Simulation summary

crystal  space group  case  lab value  theory  remark  result
Mg2Bi2S4BrCl  Cm, No. 8  -  -  MACE-MPA-0 (machine-learned potential)  -  formation energy from the elements -1.03 eV per atom
Pt3Au  Cmmm, No. 65  -  -  DFT (r2SCAN)  doubtful  Fermi-surface average of vF 3.893 10⁵ m/s
In3Al2P2Sb3  R3m, No. 160  -  -  DFT (PBEsol)  without LO-TO splitting  top zone-centre optical mode 416 cm⁻¹
NiC2N2S2  C2/m, No. 12  -  ordered moment = 1.75 μB (for Ni, 1.5 K, neutron powder diffraction)  LDA+U  -  highest spin magnetic moment among all atomic sites 1.554 Bohr magnetons
ScKF4  P4/mmm, No. 123  -  ScKF4 (C2/m): volume = 16.71 Å³/atom (293 K, diffraction)  MS-PBEl  -  volume per atom 14.2 Å³/atom
Cd5ZnTe4Se2  Cm  -  -  hybrid DFT (HSE06)  -  average distance from Te to its 4 nearest neighbors 2.802 Å
Ca3NF3  P2_1/m, No. 11  -  -  r²SCAN+D3(BJ)-ATM  -  formation energy from the elements -3.13 eV per atom
Pb6S3Se2Te  P3m1, No. 156  -  -  HISS  doubtful  average electron effective mass 0.30 mₑ
ordered AlP0.5Sb0.5  P3m1, No. 156  +3% uniaxial deformation along [11-20], cell otherwise fixed  -  DFT (r2SCAN)  -  mean distance to the closest neighbouring atom 2.467 Å; shortest P–neighbor distance in the first coordination shell 2.391 Å; distance from phosphorus to the furthest atom in its first coordination sphere 2.509 Å
PdRh2Zn  I-4m2, No. 119  -  -  SCAN+rVV10  -  formation energy from the elements -0.18 eV per atom
CdSnGeO5  C2/c, No. 15  -  -  HISS  -  volume per atom 12.7 Å³/atom
InAlN2  Pmn21  +0.8% uniaxial strain along [010]  Al0.5In0.5N (alloy, wurtzite, P63mc): optical gap = 2.56 eV (film, sputtered on sapphire, degenerate n-type 10^20-10^21 cm-3, Burstein-Moss shifted)  hybrid DFT (HSE06)  -  calculated smallest valence-to-conduction band gap at the same k-point 2.168 eV